Simulation summary

α-PbO2-type GeO2 [Pbcn] by r²SCAN+D3(BJ) → average volume per atom 9.1 Å³ per atom; vs lab value: GeO2 (P42/mnm): volume 9.21 Å³/atom (diffraction)
orthorhombic CsSnI2Br [#47] by PET-MAD-S 1.6 (machine-learned potential) → average volume per atom 43.8 Å³ per atom
trigonal Hf2ZrNbS8 [#156], at 4 GPa by r²SCAN+D3(BJ) → average volume per atom 19.9 Å³ per atom
cubic Pt7Al [#225], +3% uniaxial strain along [111] by GFN1-xTB (tight binding) → average volume per atom 16.3 Å³ per atom
triclinic KAlSeS [#2], P-1 order with 71% unlike pairs by HSE06 → average volume per atom 29.5 Å³ per atom
Nb3W5 [Im-3m], -2.4% biaxial strain in the (001) plane by PET-OMat-S (machine-learned potential) → average volume per atom 16.4 Å³ per atom
hexagonal ZrWMo2S8 [#187] by rev-vdW-DF2 → average volume per atom 18.8 Å³ per atom
hexagonal Kr (krypton) [#194] by PET-OMAD-S+D3(BJ) (machine-learned potential) → average volume per atom 137.6 Å³ per atom
VTi2 [Fd-3m] by MACE-MPA-0 (machine-learned potential) → average volume per atom 15.7 Å³ per atom
beta-TiIr [#221], at 8 GPa by AM05 → average volume per atom 14.1 Å³ per atom; vs lab value: TiIr (P4/mmm) at ambient pressure: volume 15.21 Å³/atom (diffraction)
hexagonal HfScZn4 [#186] by PET-OMAD-S (machine-learned potential) → average volume per atom 15.9 Å³ per atom
orthorhombic Zr2Cu3AgGe4 [#21] by PET-OMAD-S (machine-learned potential) → average volume per atom 15.8 Å³ per atom
TaHfW2 [Fm-3m] by WC → average volume per atom 17.3 Å³ per atom
monoclinic Sn3Br8 [#14] by LDA → average volume per atom 29.1 Å³ per atom
Cd2SnS3 [P-3m1] by PET-MAD-S 1.6 (machine-learned potential) → average volume per atom 21.6 Å³ per atom
rhombohedral TiW3S6Se2 [#166] by r²SCAN+rVV10 → average volume per atom 18.5 Å³ per atom
Gd3O [P6322] by SevenNet-l3i5 (machine-learned potential) → average volume per atom 22.4 Å³ per atom
monoclinic RbVP2O8 [#12] by PBEsol → average volume per atom 14.6 Å³ per atom; vs lab value: RbVP2O8 (P21/c): volume 14.31 Å³/atom (diffraction)
tetragonal Mn2RuAuSb2 [#115], +2% uniaxial strain along [110] by rMS-RPBEl → average volume per atom 20.1 Å³ per atom
hexagonal BaCuBi [#194] by WC → average volume per atom 29.4 Å³ per atom; vs lab value: volume 30.43 Å³/atom (diffraction)
monoclinic Ni2CuAuSe8 [#12] by PET-OMat-S (machine-learned potential) → average volume per atom 21.0 Å³ per atom
rhombohedral KNaSr2Cl6 [#146], -0.8% biaxial strain in the (10-10) plane by PET-OMAD-S (machine-learned potential) → average volume per atom 30.2 Å³ per atom
tetragonal SrRh4P3 [#123] by PBEsol → average volume per atom 16.3 Å³ per atom
hexagonal MgCdSe2 [#187] by PBEsol+D3(BJ) → average volume per atom 24.8 Å³ per atom